crystal & symmetry & system & theory & result & experimental value \\
\hline
β-MgCl2 & P-3m1 & sheet, 3 layers & r2SCAN & IP 8.44 eV & - \\
MgPb3O4 & I4mm & - & LDA & orientationally averaged effective hole mass (harmonic average) 4.275 m0; ω_max(Γ) of the simulation cell 530.1 1/cm & - \\
InS & No. 194 & two-dimensional crystal, 1 layer & HSE06@PBE & computed minimum direct band gap 2.757 eV & bulk InS (orthorhombic, Pnnm): smallest direct gap = 2.58 eV (single crystal, 10 K, optical absorption) \\
CoNiSi4 (11-20) & No. 166 & 7.6 Å film & PET-OMat-S (machine-learned potential) & specific surface energy 1.46 J/m2 & - \\